DFT results

Formula; Symmetry; expt.; Theory; Result
strontium metaniobate (SrNb₂O₆); C2/m, #12; SrNb2O6 (P21/c): volume = 13.18 Å³/atom (diffraction); PBEsol; volume 14.5 A^3/atom
NaAu₄Hg; F4̄3m, #216; -; r2SCAN; net magnetization 0.00 μB/atom
BiO; P-3m1; -; r²SCAN+rVV10; volume 20.3 A^3/atom
tripotassium vanadate (K₃VO₄); I4̄2m, #121; -; r²SCAN, of the electrons alone, at long wavelengths; "index of refraction (n) 1.618; optical anisotropy Δn 0.010"
cesium hydrogen difluoride (CsHF₂); Pmn2₁, #31; -; HSE06; calculated smallest direct gap 8.50 eV
sodium yttrium bromide (Na₃YBr₆); P2₁/c, #14; -; r²SCAN+rVV10; E_f -1.93 eV per atom
Cs₂AgP₃O₉; R3, #146; -; r²SCAN+rVV10; volume 21.1 A^3/atom
Nd₂TiO₂S₃; C2/m, #12; -; r2SCAN; E_f -2.70 eV per atom